| formula | space group | method | remark | result | measured |
|---|---|---|---|---|---|
| Na₂MnTeO₆ | P3̄1c | r2SCAN+rVV10 | - | highest magnetic moment on any atom 2.48 μ_B; magnetisation μ0M 0.00 T; energy of the lowest non-ferromagnetic order relative to the ferromagnetic state -3 meV per magnetic atom | - |
| TiCoPo | F4̄3m | DFT-r2SCAN | - | highest magnetic moment on any atom 0.74 μ_B; magnetisation μ0M 0.00 T; modulus of the electron spin polarization P(EF) 0.00 %; energy of the lowest non-ferromagnetic order relative to the ferromagnetic state -9 meV per magnetic atom | - |
| RuCd₇As₁₆ | I222 | r2SCAN+rVV10 | - | highest magnetic moment on any atom 1.20 μ_B; magnetisation μ0M 0.00 T; energy of the lowest non-ferromagnetic order relative to the ferromagnetic state -4 meV per magnetic atom | - |
| Mg₂Cr₈Ir₄Pd₉Ag | P4/mmm | DFT-r2SCAN | - | highest magnetic moment on any atom 2.97 μ_B; magnetisation μ0M 0.00 T; modulus of the electron spin polarization P(EF) 0.00 %; energy of the lowest non-ferromagnetic order relative to the ferromagnetic state -274 meV per magnetic atom | - |
| ordered Sr₀.₅Ca₀.₅YSc₂GaSiS₂ | P2₁/m | DFT-r2SCAN | the magnetic order is undecided | highest magnetic moment on any atom 0.07 μ_B; magnetisation μ0M 0.01 T; modulus of the electron spin polarization P(EF) 5 %; energy of the lowest non-ferromagnetic order relative to the ferromagnetic state 1 meV per magnetic atom | - |
| LaCoN₂ | I4̄2d | DFT-r2SCAN | - | highest magnetic moment on any atom 1.46 μ_B; magnetisation μ0M 0.00 T; modulus of the electron spin polarization P(EF) 0.00 %; energy of the lowest non-ferromagnetic order relative to the ferromagnetic state -134 meV per magnetic atom | - |
| SrTi2O4 | Cmcm | DFT-HSE06 | - | highest magnetic moment on any atom 0.64 μ_B; magnetisation μ0M 0.00 T; energy of the lowest non-ferromagnetic order relative to the ferromagnetic state -106 meV per magnetic atom | - |
| FeCo₄₇Si₂₃B | P1 | DFT-r2SCAN | - | highest magnetic moment on any atom 2.75 μ_B; magnetisation μ0M 0.61 T; modulus of the electron spin polarization P(EF) 32 % | - |
| triclinic CuWO4 | P-1 | DFT-r2SCAN | - | highest magnetic moment on any atom 0.68 μ_B; magnetisation μ0M 0.00 T; energy of the lowest non-ferromagnetic order relative to the ferromagnetic state -15 meV per magnetic atom | ordered moment 0.67 μB (triclinic cuproscheelite, for Cu) |
| T′-La₂CuO₄ | - | r2SCAN+U | - | highest magnetic moment on any atom 0.56 μ_B; magnetisation μ0M 0.00 T; energy of the lowest non-ferromagnetic order relative to the ferromagnetic state -153 meV per magnetic atom | La2CuO4 (Cmce): ordered moment 0.5 μB (for Cu, approximate value) |
| Ba3Ti2O6Br | P4/nmm | r2SCAN+rVV10 | - | highest magnetic moment on any atom 0.39 μ_B; magnetisation μ0M 0.05 T; modulus of the electron spin polarization P(EF) 81 %; energy of the lowest non-ferromagnetic order relative to the ferromagnetic state 15 meV per magnetic atom | - |
| CaNi5 | P6/mmm | DFT-r2SCAN | - | highest magnetic moment on any atom 0.62 μ_B; magnetisation μ0M 0.38 T; modulus of the electron spin polarization P(EF) 69 %; energy of the lowest non-ferromagnetic order relative to the ferromagnetic state 30 meV per magnetic atom | - |
| LaTa₂W₂O₁₁ClF | P2₁/m | r2SCAN+D4 | the magnetic order is undecided | highest magnetic moment on any atom 0.14 μ_B; magnetisation μ0M 0.03 T; modulus of the electron spin polarization P(EF) 76 % | - |
| Ag₈Hg₃HfSn₃TcTe₈Se₈ | C2 | r2SCAN+rVV10 | - | highest magnetic moment on any atom 3.10 μ_B; magnetisation μ0M 0.00 T; energy of the lowest non-ferromagnetic order relative to the ferromagnetic state -70 meV per magnetic atom | - |
| NiSnP₂S₆ | R3 | r2SCAN+rVV10 | - | highest magnetic moment on any atom 1.42 μ_B; magnetisation μ0M 0.00 T; energy of the lowest non-ferromagnetic order relative to the ferromagnetic state -13 meV per magnetic atom | - |
| Sc2Fe2RuAl | Cmcm | DFT-r2SCAN | the magnetic order is undecided | highest magnetic moment on any atom 2.64 μ_B; magnetisation μ0M 0.00 T; modulus of the electron spin polarization P(EF) 0.00 %; energy of the lowest non-ferromagnetic order relative to the ferromagnetic state -2 meV per magnetic atom | - |